DFT results

DFT-HSE06 predicts that the (112̄0) facet of trigonal In₃NP₂ (P3m1) (3.9 Å film) has an electron affinity (EA) of 3.47 eV.

DFT-PBEsol gives the (110) surface of HgTe (F-43m) (13.8 Å film) a mean NN distance of 2.772 Å, a film thickness (nucleus to nucleus) of 11.99 Å and a separation of the closest pair of atoms of 2.755 Å.

DFT-PBEsol predicts that the (11-20) surface of GaAlPSb (P3m1) (4.1 Å film) has an E_vac − E_VBM of 5.47 eV.

DFT-PBE predicts that ZrSiO4 (P321) has a volume per atom of 20.7 A^3/atom. Measurements on ZrSiO4 (I41/amd) find a volume of 10.90 Å³/atom (diffraction).

RPBE predicts that rhombohedral ordered Ge₀.₂Si₀.₈ (R3m) has a theoretical largest Eg near the Fermi energy of 0.554 eV and a theoretical E_gap (HOMO-LUMO) of 0.554 eV. Measurements on Ge0.2Si0.8 (alloy, amorphous) find an optical gap of 1.62 eV (film, hydrogenated (a-Si1-xGex:H), glow discharge).

HSE06@PBE gives a nanosheet of monoclinic ordered MoS₁.₅Se₀.₅ (P2₁/m) (1 layer) a theoretical Eg of 2.12 eV. As measured, MoS1.5Se0.5 (alloy, P63/mmc) has an optical gap of 1.79 eV (1 layer, photoluminescence).

PBE+D3(BJ) gives the (112̄0) facet of rhombohedral ordered Ga₀.₆Al₀.₄P₀.₂As₀.₈ (R3m) (4.0 Å film) (remark: doubtful: it includes the strain energy of another functional's geometry) a surface energy σ of 0.76 J m⁻².

PBE+D3(BJ) predicts that the (112̄0) facet of trigonal Al₂GaPAs₂ (P3m1) (4.0 Å film) has a theoretical Eg of 1.87 eV.

r²SCAN+rVV10 predicts that the (110) facet of CsCl-type AgSc (14.4 Å film) (remark: doubtful: it includes the strain energy of another functional's geometry) has a surface energy σ of 1.45 J m⁻².

DFT-r2SCAN gives a neutral Co vacancy in CoNi (R-3m) (32-atom cell) a mean outward NN displacement Δr around the defect of -0.032 Å and a maximum atomic displacement in the host lattice of 0.036 Å.

optB88-vdW gives the (110) surface of NbP (I41md) (10.5 Å film) an electron work function of 4.11 eV.

DFT-r2SCAN predicts that Al at the Zn position (AlZn) in trigonal Zn₃Hg₃Se₃Te₂S (P31m) (1 in 9) has a lattice constant a of 7.363 Å, a lattice parameter c of 7.045 Å, an average distance from the dopant site to its 4 nearest neighbors of 2.513 Å and a relative change in volume per atom of 1.280 %.

DFT-PBEsol gives the (101) facet of γ-AlTi (13.9 Å film) a DOS near EF (about ±0.2 eV) of 1.119 states/eV per atom.

DFT-PBEsol predicts that the neutral Sn vacancy (VSn) in tetragonal SnInAg₆ (P4/mmm) (32-atom cell) has a DOS near EF (about ±0.4 eV) of 0.303 states/eV per atom.

DFT-r2SCAN predicts that the (001) surface of FeB-type TiSi (Pnma) (7.4 Å film) has an electron work function of 4.11 eV.

DFT-PBE gives a film with its surfaces parallel to the (100) planes of ordered W₀.₅Mo₀.₅Si₂ (about 9 Å thick ({110} on the underlying tetragonal axes), with V for the outermost Mo) a DOS near EF (about ±0.2 eV) of 0.620 states/eV per atom, a spin polarization near the Fermi level of -21.61 % and a largest local magnetic moment (spin contribution) of 0.819 Bohr magnetons.

rev-vdW-DF2 gives a nanosheet of monoclinic ordered Sn₀.₅Ge₀.₅Bi₂Te₄ (C2/m) (2 layers) a theoretical Eg of 0.56 eV.

PET-OMat-S (machine-learned potential) gives Hf2TaNb2CN4 (Cm) (remark: doubtful: the cell and its end members may not have kept one structure) a mixing energy relative to Hf₂Nb₃CN₄ and Hf₂Ta₃CN₄ in the Cm structure of -9.579 meV/atom.

rVV10 gives a film with its surfaces parallel to the (112̄0) planes of TiO (about 8 Å thick, with Si for the outermost Ti) an electron affinity (EA) of 3.90 eV.

DFT (LDA) gives tetragonal ZrN (I4/mmm) (under -0.75% of biaxial strain in the (001) plane) a DOS near EF (about ±0.4 eV) of 0.311 states/eV per atom.

DFT-PBEsol gives AlGaI6O18 (P3) an electron effective mass of 0.68 m_0.

DFT-PBE predicts that N substituting for O in Li2PdO2 (Immm) (6.25% N) has a net spin magnetic moment per cell of 1 Bohr magnetons and a largest local magnetic moment (spin contribution) of 0.369 Bohr magnetons.

DFT-PBEsol gives the neutral O interstitial (Oᵢ) in monoclinic Ni₃FeB₄ (Pm) (32-atom cell, from the pure elements) an E_form of 2.22 eV.

DFT-PBE gives the (100) facet of tetragonal Hg₂Ca₃ (P4/mbm) (4.2 Å film) a theoretical Eg of 0.00 eV.